Calculated properties

Task: estimate the r2SCAN meta-GGA result for A15 Nb3Os (space group Pm-3n).
Answer: modulus of rigidity 94 GPa and Young's modulus E 248 GPa

Q: What does r2SCAN+rVV10 give for Tl2PbSnF6 (space group P1)?
A: The modulus of rigidity is 9 GPa.

Q: What does r2SCAN+rVV10 give for BiTlPo2 (space group P6_3/mmc)?
A: The modulus of rigidity is 15 GPa and the Young's modulus E is 40 GPa.

Task: estimate the r2SCAN meta-GGA result for Mo2YKO8 (space group P422).
Answer: modulus of rigidity 42 GPa and Young's modulus E 109 GPa

Task: estimate the r2SCAN+rVV10 result for Au3TaSe4 (space group P-43m).
Answer: modulus of rigidity 16 GPa and Young's modulus E 42 GPa

Q: What does r2SCAN meta-GGA give for Be3FeTc2 (space group P6_3/mmc) (without spin polarization)?
A: The modulus of rigidity is 147 GPa and the Young's modulus E is 367 GPa.

Task: estimate the r2SCAN+rVV10 result for MgCs2GeF6 (space group Fm-3m).
Answer: modulus of rigidity 33 GPa and Young's modulus E 84 GPa

Q: What does DFT (PBE) give for Cr3C2 (space group Pnma)?
A: The modulus of rigidity is 170 GPa and the Young's modulus E is 434 GPa.
Measurements on it find a shear modulus of 182 GPa (polycrystal, ultrasonic interferometry) and a Young's modulus of 400 GPa (orthorhombic, approximate value).

Q: What does r2SCAN meta-GGA give for Zn3Lu (space group Pnma)?
A: The modulus of rigidity is 51.3 GPa and the Young's modulus E is 129 GPa.

Q: What does DFT (PBE) give for Ca2NiN2 (space group I4/mmm)?
A: The modulus of rigidity is 49 GPa and the Young's modulus E is 124 GPa.

Q: What does r2SCAN+rVV10 give for BeNaAsO4 (space group R-3m)?
A: The modulus of rigidity is 34.4 GPa and the Young's modulus E is 90.6 GPa.

Task: estimate the r2SCAN meta-GGA result for chalcopyrite copper indium sulfide (space group I-42d).
Answer: modulus of rigidity 27 GPa and Young's modulus E 73 GPa

Task: estimate the r2SCAN+rVV10 result for Cd4CsAs3 (space group R-3m).
Answer: modulus of rigidity 21.3 GPa and Young's modulus E 54.5 GPa

Q: What does r2SCAN meta-GGA give for BeNb2GdB5 (space group P6_3/mmc)?
A: The modulus of rigidity is 214 GPa and the Young's modulus E is 486 GPa.

Task: estimate the r2SCAN meta-GGA result for BeAl2TiO6 (space group P-1).
Answer: modulus of rigidity 128.8 GPa and Young's modulus E 322 GPa

Q: What does r2SCAN meta-GGA give for Ti5Hg2C3 (space group R-3m)?
A: The modulus of rigidity is 90 GPa and the Young's modulus E is 226 GPa.

Task: estimate the r2SCAN meta-GGA result for AlB2-type YB2 (space group P6/mmm).
Answer: modulus of rigidity 157.5 GPa and Young's modulus E 360 GPa

Task: estimate the DFT (PBE) result for AlTaTiB6 (space group P-6m2).
Answer: modulus of rigidity 204.6 GPa and Young's modulus E 484 GPa

Q: What does r2SCAN meta-GGA give for Rh4LiSbAs2 (space group P4/mmm)?
A: The modulus of rigidity is 45 GPa and the Young's modulus E is 122 GPa.

Q: What does r2SCAN meta-GGA give for NpAgCsS3 (space group Cmcm)?
A: The modulus of rigidity is 21 GPa and the Young's modulus E is 52 GPa.

Task: estimate the r2SCAN+rVV10 result for AgTl2SbS4 (space group Cc).
Answer: modulus of rigidity 7.9 GPa and Young's modulus E 21.1 GPa

Q: What does r2SCAN meta-GGA give for Eu4Be3Si5 (space group P-6m2)?
A: The modulus of rigidity is 63.5 GPa and the Young's modulus E is 145 GPa.

Q: What does r2SCAN meta-GGA give for Ga5Mn5Li2 (space group P-3m1)?
A: The modulus of rigidity is 36 GPa and the Young's modulus E is 92 GPa.

Task: estimate the r2SCAN meta-GGA result for Bi4Pd3Nd3 (space group I-43d).
Answer: modulus of rigidity 17 GPa and Young's modulus E 48 GPa

Q: What does r2SCAN meta-GGA give for ZrW2 (space group P63/mmc) (no spin)?
A: The modulus of rigidity is 87.8 GPa and the Young's modulus E is 233 GPa.

Task: estimate the r2SCAN meta-GGA result for antiperovskite SnCa3O (space group Pm-3m).
Answer: modulus of rigidity 52 GPa and Young's modulus E 121 GPa

Task: estimate the r2SCAN meta-GGA result for VZrGe (space group I4/mmm).
Answer: modulus of rigidity 84 GPa and Young's modulus E 215 GPa

Task: estimate the r2SCAN meta-GGA result for Ta4HfAs4 (space group I4/m).
Answer: modulus of rigidity 69 GPa and Young's modulus E 176 GPa

Task: estimate the r2SCAN+U result for praseodymium orthoferrite (FePrO3).
Answer: modulus of rigidity 85 GPa and Young's modulus E 220 GPa

Q: What does r2SCAN meta-GGA give for EuCa2SiO5 (space group P4mm)?
A: The modulus of rigidity is 92 GPa and the Young's modulus E is 229 GPa.

Task: estimate the r2SCAN+rVV10 result for AcB2Cl (space group Immm).
Answer: modulus of rigidity 48.6 GPa and Young's modulus E 123 GPa

Task: estimate the r2SCAN meta-GGA result for InPd2Zr2 (space group P4/mbm).
Answer: modulus of rigidity 51.4 GPa and Young's modulus E 137 GPa